First-principles data

ZrMoS₄ (No. 187)
functional: r2SCAN+rVV10
bulk modulus: 49 GPa

ordered Ta₀.₅Nb₀.₅Te₂ (No. 187), ε_biax = -2% in the (0001) plane
functional: DFT-r2SCAN
density of states within about 0.2 eV of the Fermi level: 0.931 states/eV per atom

ScGaAl2N4 (Pm)
functional: MACE-MPA-0 (machine-learned potential)
bulk modulus: 158 GPa

TaTi₃Zn₂Si₂ (No. 42)
functional: DFT-PBEsol
volume: 15 Å³/atom

TaTi₃Si₂Ge₂ (No. 47)
functional: r2SCAN+rVV10
density of states within about 0.2 eV of the Fermi level: 0.542 states/eV per atom

BaCaTi2O6 (P4/mmm)
functional: GLLB-SC
mean electron effective mass: 0.75 m_e

Ni₂Mo (No. 194)
functional: EAM (force field)
remark: without LO-TO splitting
highest zone-center phonon frequency: 394 cm-1

CaBaZr2O6 (P4mm)
functional: SevenNet-l3i5 (machine-learned potential)
remark: without LO-TO splitting
highest zone-center phonon frequency: 747 cm-1

PdZnAl₄ (No. 97), (100)-plane biaxial strain: +2.4%, cell clamped out of plane
functional: PET-OMat-S (machine-learned potential)
energy relative to the unstrained cell: 11.47 meV/atom
mean in-plane stress, positive in tension: 4.415 GPa

Ga₃As₂Sb (No. 119)
functional: DFT-PBEsol
volume: 25 Å³/atom

tetragonal zirconium oxysulfide (No. 129), uniaxial [110] strain of -1%
functional: PET-OMAD-S (machine-learned potential)
volume: 13 Å³/atom
experiment: unstrained ZrOS (P213): volume 15.40 Å³/atom (diffraction)

Sr₂CuO₂Br₂ (No. 139), uniaxial [001] strain of +1.5%
functional: PBE+D3(BJ)
density of states within about 0.2 eV of the Fermi level: 0.126 states/eV per atom
energy relative to the unstrained cell: 0.054 meV/atom